Zr2Fe in I4/mcm, +1% uniaxial strain along [100] by DFT-r2SCAN => volume 18.6 Å³/atom; vs expt.: unstrained Zr2Fe (I4/mcm): volume 19.01 Å³/atom (diffraction)
CuAu-ordered GaP₀.₅As₀.₅, (001) plane strained biaxially by -1% by SevenNet-0 (machine-learned potential) => volume 21.9 Å³/atom
Sn₃SSe₄Te in No. 156 by PBE+D3(BJ) => volume 25.9 Å³/atom
TiZrHfN₃ in No. 156 by DFT-PBE => volume 11.2 Å³/atom
Ti₄CN in No. 119, (001) plane strained biaxially by +0.5% by rSCAN => volume 13.0 Å³/atom
Ca6P3Br2Cl in P31m by PET-OMAD-S (machine-learned potential) => volume 28.7 Å³/atom
Mo₂InCsO₈ in No. 164 by DFT-PBEsol => volume 20.0 Å³/atom
Bi₂Pd₃S₂ in No. 166 by SevenNet-l3i5 (machine-learned potential) => volume 21.2 Å³/atom
ordered MoS₁.₅Te₀.₅ in No. 156 by PBE+D3(BJ) => volume 18.7 Å³/atom
TiWS₂Se₂ in No. 156, under 6 GPa pressure by GFN1-xTB (tight binding) => volume 16.0 Å³/atom
ordered Si₀.₅Ge₀.₅ in No. 187 by GFN1-xTB (tight binding) => volume 23.2 Å³/atom
Cu₅Ni in No. 12, (001) plane strained biaxially by -2% by EAM (force field) => volume 11.4 Å³/atom
Sn3Ge6Si in R3m, +1% biaxial strain in the (0001) plane by DFT-PBEsol => volume 26.4 Å³/atom
InSbSe3 in R3m by PET-OMAD-S (machine-learned potential) => volume 24.3 Å³/atom
PtNiPd₂Ge₄ in No. 6, (001) plane strained biaxially by -2.4% by DFT (LDA) => volume 14.8 Å³/atom
TiO2 in P6222 by GFN1-xTB (tight binding) => volume 17.0 Å³/atom; vs expt.: TiO2 (P42/mnm): volume 10.41 Å³/atom (diffraction)
Ti3Hf2C2N3 in Imm2, +1% biaxial strain in the (001) plane by MACE-MPA-0 (machine-learned potential) => volume 10.9 Å³/atom
Ca4BiAs in I4mm, at 2 GPa by PET-OMAD-S (machine-learned potential) => volume 27.7 Å³/atom
ordered Sn₀.₇₅Ge₀.₂₅Se in No. 139 by DFT-r2SCAN => volume 26.0 Å³/atom
tetragonal BaO₂ in No. 139 by DFT-PBEsol => volume 16.2 Å³/atom; vs expt.: volume 16.52 Å³/atom (diffraction)
TiNbSr₂O₆ in No. 123 by DFT-PBE => volume 12.9 Å³/atom
AlB2-type YB₂ by DFT-PBE => volume 12.1 Å³/atom; vs expt.: volume 12.12 Å³/atom (diffraction)
SnAg in No. 123 by DFT-PBE => volume 22.3 Å³/atom
SnPbSr₂O₆ in No. 123 by SevenNet-l3i5 (machine-learned potential) => volume 14.9 Å³/atom
AlBNAs in No. 156 by r²SCAN+rVV10 => volume 14.0 Å³/atom
Ga₅InP₃As₃ in No. 6, +3% [001] uniaxial strain by MACE-MPA-0+D3(BJ) (machine-learned potential) => volume 22.7 Å³/atom
SiO₂ in No. 15, +1.5% [001] uniaxial strain by non-SCC DFTB (tight binding) => volume 14.1 Å³/atom; vs expt.: unstrained SiO2 (C2/c): volume 17.22 Å³/atom (diffraction)
ordered Sn₀.₂Si₀.₈C in No. 119, (100) plane strained biaxially by +1.5% by DFT-PBE => volume 11.8 Å³/atom
CoSbO4 in I-4m2, -0.8% biaxial strain in the (100) plane by SevenNet-l3i5 (machine-learned potential) => volume 12.3 Å³/atom
antifluorite K₂O in No. 225, +0.8% [111] uniaxial strain by PET-OMAD-S (machine-learned potential) => volume 21.2 Å³/atom; vs expt.: unstrained K2O (Fm-3m): volume 22.22 Å³/atom (diffraction)
ZnAl2O4 spinel in Fd-3m by DFT-r2SCAN => volume 9.4 Å³/atom; vs expt.: volume 9.44 Å³/atom (diffraction)
HfZr in P-3m1 by optB86b-vdW => volume 22.4 Å³/atom